Compound & Symmetry & System & experimental value & Functional & Remark & Result \\
\hline
CoCuSn2 & P-3m1 & Zn substituting for Co, 25% Zn & - & r2SCAN & - & density of states within about 0.4 eV of the Fermi energy 0.517 states/eV per atom \\
(010) AgCuS surface & Cmcm, no. 63 & 13.7 Å thick layer & - & PBE+D3(BJ) & - & VBM depth below vacuum 4.80 eV \\
RbLaAl2As2 & Pm & Pb substituting for As (3-fold site), 1 in 8 & - & PBE & - & cell parameter a 5.603 angstrom; unit cell dimension b 4.108 angstrom; lattice parameter c 9.051 angstrom; average of the 3 shortest interatomic distances from the doping site 2.932 angstrom; ΔV/V (per-atom volumes) 1.080 % \\
ZrCuSiAs & P4/nmm, no. 129 & Ga-on-Si substitution, 12.5% Ga doping & - & PBEsol & - & cell parameter a 3.649 angstrom; lattice parameter c 9.483 angstrom; average of the 8 shortest interatomic distances from the doping site 2.716 angstrom; ΔV/V (per-atom volumes) 0.225 % \\
BaCdOSe & Pm, no. 6 & - & - & HSE03 & - & calculated VBM–CBM gap 1.07 eV \\
YLuF$_{6}$ & P2/m, no. 10 & - & - & PBEsol & - & cell parameter a 4.267 angstrom; unit cell dimension b 3.861 angstrom; lattice parameter c 6.688 angstrom \\
ordered Sn$_{0.5}$Ge$_{0.5}$S & Pmc2$_{1}$, no. 26 & isolated sheet, layer count 3 & - & LDA & doubtful & electron affinity χ 3.57 eV \\
BN & Fmm2, no. 42 & isolated sheet, layer count 3 & BN (cubic, F-43m): electron affinity -0.3 eV & LDA & - & electron affinity χ 2.32 eV \\
Ga2Ge2O7 & C2/c & (001) surface, 13.9 Å film & - & PW91 & - & electron affinity χ 4.72 eV \\
(001) TiAl$_{2}$ surface & Cmcm, no. 63 & 3.8 Å thick layer & - & SevenNet-0 (machine-learned potential) & - & γ$_{surf}$ 1.66 J/m^2 \\
TiNbC2 & R-3m & Mo substituting for Ti, 1 in 7 & - & r2SCAN & - & energy of substitution 2.16 eV \\
Bi$_{2}$S$_{3}$ & R$\bar{3}$m, no. 166 & - & Bi2S3 (Pnma): volume 25.11 Å³/atom (diffraction) & PET-OMat-S+D3(BJ) (machine-learned potential) & - & atomic volume 25.6 Å³ per atom \\